Calculated properties

According to PET-MAD-S 1.6 (machine-learned potential), ordered AlP0.75As0.25 in #38 has a cell volume per atom of 21.1 Å³ per atom. According to GFN1-xTB (tight binding), In2GaP2As in #119 (biaxially strained by -1.5% in the (001) plane) has a cell volume per atom of 24.9 Å³ per atom. At the DFT-HSE06 level, Sr2AgSb in #166 shows a cell volume per atom of 31.6 Å³ per atom. According to DFT-PBEsol, Cd2Be2S3Se in #160 (-0.5% [1-100] uniaxial strain) has a cell volume per atom of 19.8 Å³ per atom. At the r2SCAN+SOC level, CrB-type niobium monoboride (biaxially strained by +1.5% in the (010) plane) shows a cell volume per atom of 11.7 Å³ per atom. In the lab, unstrained NbB (Cmcm) shows a volume of 11.39 Å³/atom (diffraction). At the DFT-r2SCAN level, sodium ozonide in #4 shows a cell volume per atom of 13.0 Å³ per atom. Experiment gives NaO3 (Imm2) a volume of 13.33 Å³/atom (diffraction). According to DFT-r2SCAN, Cu4TiTe4 in #121 (2 GPa) has a cell volume per atom of 23.0 Å³ per atom. At the DFT (LDA) level, Hf2InN in #160 shows a cell volume per atom of 16.0 Å³ per atom. According to HSE06+D3(BJ), TaPt2S3Te2Se in #8 has a cell volume per atom of 20.1 Å³ per atom. According to DFT-r2SCAN, TiSi3O8 in P2/m has a cell volume per atom of 8.4 Å³ per atom. According to DFT-r2SCAN, antiperovskite Sr3SnO has a cell volume per atom of 27.3 Å³ per atom. At the DFT-r2SCAN level, CaCuCN in P4/nmm shows a cell volume per atom of 11.5 Å³ per atom. According to GFN1-xTB (tight binding), SiSn in Pmma has a cell volume per atom of 26.9 Å³ per atom. According to PET-OMAD-S (machine-learned potential), YSc2InN in P4/mmm has a cell volume per atom of 18.7 Å³ per atom. At the DFT-PBEsol level, Ta4Nb4NiPd3 in #107 shows a cell volume per atom of 16.2 Å³ per atom. According to SevenNet-l3i5 (machine-learned potential), Bi2Si2O7 in #12 (6 GPa) has a cell volume per atom of 13.6 Å³ per atom.